Calculated properties

AgH2I4Rb (I222) | r2SCAN+D4 | lowest zone-center optical phonon frequency (negative if imaginary): 19.13 1/cm | relative permittivity εr (electronic contribution, averaged over directions): 3.836 | mean long-wavelength refractive index: 1.958
CHf3N4V2 (P3m1), same cell size and shape as Nb3V2CN4 | optB86b-vdW | DOS near EF (about ±0.2 eV): 0.647 states/eV per atom | DOS spin polarization near EF: -6.69 %
GaHfMo (I4mm) | vdW-DF3-opt2 | volume per atom: 17.1 Å^3/atom
NiAs-type IrSb | DFT-r2SCAN | bulk modulus K: 179 GPa
ZnHOF (Pmn21) | DFT-PBEsol | static relative permittivity: 10.0
AlMg2Si (Amm2) | DFT-PBEsol | volume per atom: 19.8 Å^3/atom
BBr3 (P63/m), pressurized to 2 GPa | HSE06+D3 | volume per atom: 27.3 Å^3/atom; vs observed: BBr3 (P63/m) at ambient pressure: volume = 30.65 Å³/atom (diffraction)
wurtzite MgSe (P63mc) | PET-OMAD-S (machine-learned potential) | volume per atom: 26.1 Å^3/atom
CaF6Sn (Fm-3m) | DFT-PBEsol | formation enthalpy: -3.08 eV/atom
AgMgZn (Imma) | DFT (LDA) | DOS near EF (about ±0.2 eV): 0.251 states/eV per atom
ordered Mg0.5Zn0.5S0.5Se0.5 (R3m), (10-10)-plane biaxial strain: +3% | DFT-r2SCAN | elastic strain energy: 12.80 meV atom⁻¹ | avg. in-plane stress (+ = tension): 2.951 GPa
FrScTe2 (P63/mmc) | DFT-r2SCAN | mh* (harmonic average over directions): 0.384 m0
TiV2RuN2 (Imm2) | SevenNet-0 (machine-learned potential) | formation enthalpy: -0.75 eV/atom
Rb3SeTaTe3 (R3m), same cell size and shape as K3TaSeTe3 | DSH | calculated band gap Eg: 2.78 eV
ordered Hf0.5Zr0.5O2 (Cmmm), ε_biax = +1.5% in the (100) plane, all other strains zero | DFT-r2SCAN | average distance from each atom to its closest neighbor: 2.100 angstrom | shortest center-to-vertex distance in the Hf coordination polyhedron: 2.084 angstrom | maximum distance from Hf to its first-shell neighbors: 2.115 angstrom
GeO8Pb3 (R-3) | DFT-HSE06 | volume per atom: 11.5 Å^3/atom
BeHg3Se2Te2 (R3m) | DFT-PBEsol | formation enthalpy: -0.15 eV/atom
ZrNiCuAl (F-43m) | DFT-r2SCAN | lattice parameter a: 6.139 angstrom | density: 6.902 g cm⁻³ | average distance from each atom to its closest neighbor: 2.658 angstrom | shortest center-to-vertex distance in the Cu coordination polyhedron: 2.658 angstrom | maximum distance from Cu to its first-shell neighbors: 2.658 angstrom
NiSi2Zr2 (P4/mbm) | DFT-HSE06 (remark: doubtful: it includes the strain energy of another functional's geometry) | formation enthalpy: -0.88 eV/atom
MoPt3 (R-3m) | DFT-HSE06 | lowest zone-center optical phonon frequency (negative if imaginary): 52.50 1/cm
S2Zr (R-3m), (0001)-plane biaxial strain: +3% | r2SCAN+rVV10 | elastic strain energy: 19.65 meV atom⁻¹ | avg. in-plane stress (+ = tension): 4.361 GPa
ordered Mg0.8Zn0.2S0.6Se0.4 (R3m), (0001)-plane biaxial strain: +1% | optPBE-vdW | elastic strain energy: 1.440 meV atom⁻¹ | avg. in-plane stress (+ = tension): 1.018 GPa
orthorhombic GeNi (Pnma), under uniaxial strain of +2% in the [001] direction, other dimensions fixed | DFT-r2SCAN | lowest zone-center optical phonon frequency (negative if imaginary): 102.0 1/cm
CdO (Fm-3m) | DFT-PBEsol | volume per atom: 13.0 Å^3/atom; vs observed: volume = 12.95 Å³/atom (diffraction)
CSi11 (P3m1) | optB88-vdW | DOS near EF (about ±0.4 eV): 0.070 states/eV per atom
Al2P4Sr3 (C2/c) | MACE-MPA-0 (machine-learned potential) | volume per atom: 25.0 Å^3/atom
MoO2Y2 (I4/mmm) | WC (remark: not the ground state) | net spin moment: 0.77 μB/atom
AsSI (C2/m) | r2SCAN+D3(BJ) | lowest zone-center optical phonon frequency (negative if imaginary): -72.55 1/cm
GaIr2Mg (P4/mmm), (100)-plane biaxial strain: +1.5% | r2SCAN+rVV10 | volume per atom: 14.2 Å^3/atom
Co2Ge2Pb (P-3m1) | DFT-HSE06 (remark: without LO-TO splitting) | highest phonon wavenumber at q = 0 (without LO–TO splitting): 337 1/cm
ScIn2AlN4 (R3m), +1% biaxial strain in the (0001) plane | DFT-PBEsol | calculated band gap Eg: 1.56 eV
nine-layer rhombohedral BaO3Ru, under uniaxial strain of -3.6% in the [11-20] direction, other dimensions fixed | DFT-PBEsol (remark: without LO-TO splitting) | highest phonon wavenumber at q = 0 (without LO–TO splitting): 732 1/cm; vs observed: unstrained BaO3Ru (9-layer polytype, R-3m): highest zone-centre phonon = 625 cm⁻¹ (single crystal, 300 K, Raman scattering)